{"compound": "Ge2SSe", "space_group": "R-3m", "method": "TASK", "calculated band gap [eV]": 0.29, "lab value": "Ge2SSe (alloy, Pnma): band gap = 1.28 eV (optical absorption)"}
{"compound": "HfSSe", "space_group": "P3m1", "system": "-1.5% uniaxial deformation along [1-100]", "method": "GW (G0W0@PBE)", "calculated band gap [eV]": 1.08}
{"compound": "InAlAsSb", "space_group": "R3m", "method": "PBE", "unit cell dimension a [Å]": 4.384, "length of lattice vector c [Å]": 21.37, "mass per unit volume [g/cm³]": 4.741, "mean nearest-neighbour distance [Å]": 2.582, "d_min(Al–first shell) [Å]": 2.480, "largest Al–ligand distance in the first coordination shell [Å]": 2.685}
{"compound": "MgLi2Sn", "space_group": "Fm-3m", "method": "PET-OMat-S (machine-learned potential)", "remark": "without LO-TO splitting", "highest optical phonon frequency at Γ [1/cm]": 334}
{"compound": "HfTi2GeO8", "space_group": "Imm2", "system": "constrained to the HfSn2GeO8 lattice", "method": "PBE", "directional harmonic mean hole mass ⟨1/m_h*⟩⁻¹ [m_0]": 2.163}
{"compound": "FeNiP", "space_group": "Pm", "system": "+1% biaxial strain in the (010) plane", "method": "PBEsol", "net magnetic moment μ [μ_B/atom]": 0.38}
{"compound": "Mg3Zn5S7Se", "space_group": "P3m1", "method": "PW91", "directional harmonic mean hole mass ⟨1/m_h*⟩⁻¹ [m_0]": 0.455}
{"compound": "BaAlGeH", "space_group": "P3m1", "method": "PBEsol", "remark": "doubtful", "mean high-frequency relative permittivity": 15.37, "n_avg (long-wavelength limit, mean over directions)": 3.921}